Simulation summary

Crystal  Space group  System  experimental value  Theory  Remark  Computed min. direct gap [eV]
double perovskite LiSr₂ReO₆  Fm3̄m  +2% [111] uniaxial strain  -  r2SCAN+SOC  -  2.188
Sc₂PbZrO₆  Pmn2₁  -  -  HSE06  -  4.335
CaPb₂Sb₂  P3̄m1  -  -  LAK  doubtful: the gap is so narrow that the bands may be crossed or inverted  0.769
Hg3S2Se  C2  -  -  GW (G0W0 from PBE)  -  1.592
Cs₂Ge₂Cl₃Br₃  P4̄m2  -  -  PBEsol  -  0.442
barium tellurite (BaTeO₃)  P2₁/m  -  smallest direct gap = 3.8 eV (powder, diffuse reflectance)  rSCAN  -  2.833
GeBiSbTe₄  -  2D slab, uniaxially strained in-plane by +1%, normal to a shortest lattice vector  -  HSE06  -  0.752
Ca6PSbCl6  P4/mmm  -  -  PBEsol  -  1.842